- monazite PrPO4: HSE06 hybrid DFT (remark: 4f levels left out) computed energy gap 7.49 eV
- Zn2PN3 in Cmc21: DD-r2SCANH with spin-orbit coupling computed energy gap 4.82 eV; vs expt.: band gap 3.8 eV (powder, 295 K, diffuse reflectance)
- Ba2Cu2HfS5 in C2/m: DD-r2SCANH with spin-orbit coupling computed energy gap 1.30 eV
- Zr5Ge3 in P63/mcm: r2SCAN meta-GGA computed energy gap 0.00 eV; vs expt.: band gap 0 eV (metallic, no gap)